Formula & Space group & Case & measured & Theory & Remark & Result \\
\hline
NbTe & P6$_{3}$/mmc, hexagonal & - & - & DFT (PBEsol) & - & average volume per atom 23 Å³ per atom \\
Cs2Cu2HfTe4 & C222 & - & - & DFT (r2SCAN) & - & strong-absorption onset (α = 10 μm⁻¹) 2.152 eV; power reflection coefficient at 589 nm 30.80 %; real refractive index (589 nm) 3.449; k at 589 nm 0.378; real refractive index (193 nm) 2.085; k at 193 nm 1.473 \\
MoRu2B4 & Immm & - & - & DFT (PBEsol) & - & crystallographic density D$_{x}$ 8.874 g/cm3; average nearest-neighbor distance 1.995 Å; cell length a 2.982 Å; b-axis length 3.274 Å; unit-cell parameter c 13.09 Å; average distance from the Ru site to its 7 nearest neighbors 2.236 Å \\
BaTi$_{2}$O$_{5}$ & C2/m, monoclinic & - & - & r2SCANh & - & calculated smallest valence-to-conduction band gap at the same k-point 3.633 eV \\
Nb2Pt3S4Se6 & P3m1 & on the lattice of V2Pt3S4Se6 & - & rev-vdW-DF2 & - & electronic DOS in a window of about ±0.4 eV centered on the Fermi energy 0.421 states/eV per atom \\
Cd3Al2P4 & C2/c & - & - & DFT (r2SCAN) & - & mean distance between the Cd site and its first-shell neighbors 3.141 Å \\
LiNaAl$_{2}$Se$_{4}$ & I-42m, tetragonal & on the lattice of LiAgAl2Se4 & - & DFT (r2SCAN) & - & hole eff. mass (directional harmonic avg.) 1.279 m₀; isotropic shear modulus μ (Hill approximation) 11.05 GPa; Young's modulus (Voigt–Reuss–Hill average) 30.89 GPa; C11 64.20 GPa; C12 52.28 GPa \\
Mg3Y3RhAgAu & P-6 & - & - & vdW-DF3-opt2 & - & electronic DOS in a window of about ±0.2 eV centered on the Fermi energy 0.848 states/eV per atom \\
MgHgSi$_{2}$P$_{4}$ & I-4, tetragonal & - & - & DFT (PBEsol) & doubtful & hole eff. mass (directional harmonic avg.) 0.367 m₀ \\
MnFe$_{5}$CoNi & Immm, orthorhombic & - & - & MEAM (force field) & without LO-TO splitting & highest-frequency Γ mode without LO–TO splitting 293 cm^-1 \\
TaHfC$_{2}$ & C2/m, monoclinic & - & - & DFT-LDA & - & electronic DOS in a window of about ±0.4 eV centered on the Fermi energy 0.268 states/eV per atom \\
Nb$_{2}$Mo$_{2}$Cr$_{6}$CoNi & P2/m, monoclinic & - & - & hybrid DFT (HSE06) & - & electronic DOS in a window of about ±0.4 eV centered on the Fermi energy 0.721 states/eV per atom \\
hcp Co & P6$_{3}$/mmc, hexagonal & spins up-up-down-down & Co (P63/mmc): ordered moment = 1.71 μB (powder, for Co) & AM05 & - & electronic DOS in a window of about ±0.4 eV centered on the Fermi energy 1.575 states/eV per atom; largest atomic spin magnetic moment 1.347 μ_B; energy relative to the state initialized with parallel spins 114.9 meV per Co atom \\
Ni$_{5}$GaP & P4/mmm, tetragonal & on the lattice of Pd5GaP & - & DFT (r2SCAN) & - & electronic DOS in a window of about ±0.2 eV centered on the Fermi energy 0.341 states/eV per atom; isotropic shear modulus μ (Hill approximation) 33.17 GPa; Young's modulus (Voigt–Reuss–Hill average) 74.84 GPa; C11 79.72 GPa; C12 27.48 GPa; C13 4.42 GPa \\
Zn$_{2}$Cd$_{2}$S$_{2}$TeSe & P4/mmm, tetragonal & - & - & PET-MAD-S 1.6 (machine-learned potential) & - & isotropic shear modulus μ (Hill approximation) 33.13 GPa; Young's modulus (Voigt–Reuss–Hill average) 86.32 GPa; C11 109.8 GPa; C12 47.35 GPa; C13 51.03 GPa; C33 144.4 GPa \\
La$_{4}$PdPt$_{3}$Si$_{4}$ & Cc, monoclinic & - & - & DFT (r2SCAN) & - & electronic DOS in a window of about ±0.4 eV centered on the Fermi energy 0.601 states/eV per atom; total-energy difference E − E(ordered C2) 0.166 meV per atom \\
In8AlGaP6Sb4 & C2 & +3% shear strain between [100] and [010] & - & DFT (r2SCAN) & - & strain energy per atom 3.004 meV per atom; shear stress component 1.143 GPa \\
Nb$_{8}$AlCo$_{3}$Mo$_{4}$ & Pm-3m, cubic & - & - & DFT (r2SCAN) & - & net spin moment 0.2 Bohr magnetons per atom \\
Si$_{4}$CSn$_{2}$Ge & P1, triclinic & - & - & hybrid DFT (HSE06) & - & electronic DOS in a window of about ±0.4 eV centered on the Fermi energy 0.214 states/eV per atom \\
TaNb$_{2}$SiGe & Pmc2$_{1}$, orthorhombic & - & - & DFT (r2SCAN) & - & formation enthalpy -0.6 eV/atom \\
α-cristobalite GeO$_{2}$ & P4$_{1}$2$_{1}$2, tetragonal & - & GeO2 (quartz, P3121): refractive index = 1.735 & G0W0+BSE & - & binding energy E$_{b}$ of the lowest-energy direct exciton 0.965 eV; index of refraction at 589 nm (excitons included) 1.659 \\
WPSe$_{5}$ & C2/c, monoclinic & - & - & DFT (r2SCAN) & - & mean distance between the Se site and its first-shell neighbors 2.322 Å \\
Sn$_{6}$GeSi$_{3}$ & R3m, rhombohedral & +3% biaxial strain in the (0001) plane & - & GFN1-xTB (tight binding) & - & strain energy per atom 15.39 meV per atom; average in-plane stress (σ$_{xx}$ + σ$_{yy}$)/2 (tensile > 0) 2.794 GPa \\
Pb$_{2}$Ge$_{3}$ & R3m, rhombohedral & - & - & PET-OMat-S (machine-learned potential) & - & C44 14.49 GPa; polycrystalline Poisson's ratio ν (Hill average) 0.302; polycrystalline longitudinal elastic wave velocity v$_{l}$ 3.081 km/s; polycrystalline transverse sound velocity 1.640 km/s; Debye temperature from elastic wave velocities 172.8 K \\